First-principles data

rhombohedral Al3Co (#166)
functional: PET-OMat-S (machine-learned potential)
volume per atom: 14.4 A^3/atom

GaSc3N4 (Pmm2), at 8 GPa
functional: PBE
volume per atom: 12.5 A^3/atom

rhombohedral O3SrTi (#160)
functional: MACE-MPA-0 (machine-learned potential)
volume per atom: 12.4 A^3/atom
expt.: O3SrTi (Pm-3m): volume = 11.91 Å³/atom (diffraction)

orthorhombic Ge2Si3Sn (#44), biaxial ε_∥ = -0.5%, (001) plane
functional: GFN1-xTB (tight binding)
volume per atom: 24.1 A^3/atom

B1 FNa
functional: r2SCAN
volume per atom: 11.9 A^3/atom
expt.: volume = 12.49 Å³/atom (341 K, diffraction)

trigonal CNNb2 (#156), ε_[1-100] = +2.4%, uniaxial
functional: PBEsol
volume per atom: 13.4 A^3/atom

trigonal CdSeTeZn (#156), biaxial ε_∥ = +1.5%, (11-20) plane
functional: PET-OMAD-S (machine-learned potential)
volume per atom: 28.5 A^3/atom

Ga2AlB3N6 (Amm2), at 1.5 GPa
functional: PET-MAD-S 1.6+D3(BJ) (machine-learned potential)
volume per atom: 11.2 A^3/atom

trigonal Hg2SSe (#156), biaxial ε_∥ = -3%, (0001) plane
functional: PBE
volume per atom: 27.9 A^3/atom

Tl2CO (P3m1)
functional: PBE
volume per atom: 19.2 A^3/atom

trigonal Al2CaGe2 (#164)
functional: PET-OMat-S (machine-learned potential)
volume per atom: 21.9 A^3/atom
expt.: volume = 21.68 Å³/atom (293 K, diffraction)

orthorhombic Ge2NiZr (#31), biaxial ε_∥ = +1%, (010) plane
functional: PBEsol
volume per atom: 15.9 A^3/atom

orthorhombic GeO4Zr (#65)
functional: MACE-MPA-0 (machine-learned potential)
volume per atom: 11.5 A^3/atom
expt.: GeO4Zr (I41/a): volume = 10.41 Å³/atom (diffraction)

ZrSi7C8 (Pm)
functional: PET-OMAD-S+D3(BJ) (machine-learned potential)
volume per atom: 10.8 A^3/atom

rhombohedral AgBrClNa (#160), biaxial ε_∥ = +0.75%, (0001) plane
functional: PET-OMat-S (machine-learned potential)
volume per atom: 24.6 A^3/atom

Ta2WC3 (C2/m)
functional: PBEsol
volume per atom: 10.7 A^3/atom